DFT results

Formula & Space group & Case & Theory & Remark & Result & observed \\
\hline
Al2MgTe4 & Ama2 & on the lattice of MgGa2Te4 & DFT (r2SCAN) & - & bulk modulus 31 GPa & - \\
Ni3Mg2Si & R-3m & -1% uniaxial strain along [0001] & DFT (r2SCAN) & - & lattice constant a 4.959 Å; lattice constant c 10.86 Å; density 5.448 g/cm³; mean distance to the nearest neighbour 2.428 Å; shortest distance from Ni to its first shell of neighbours 2.307 Å; longest distance from Ni to its first shell of neighbours 2.830 Å & unstrained Ni3Mg2Si (R-3m): a = 5.004, c = 11.089 Å \\
C12H10P2Te2 & P1 & at 2 GPa & DFT (LDA) & - & computed smallest direct gap 0.560 eV & - \\
In2LiS3I & Cm & on the lattice of LiIn2Se3I & rSCAN & doubtful & hole mass (harmonic mean over directions) 1.160 m_e & - \\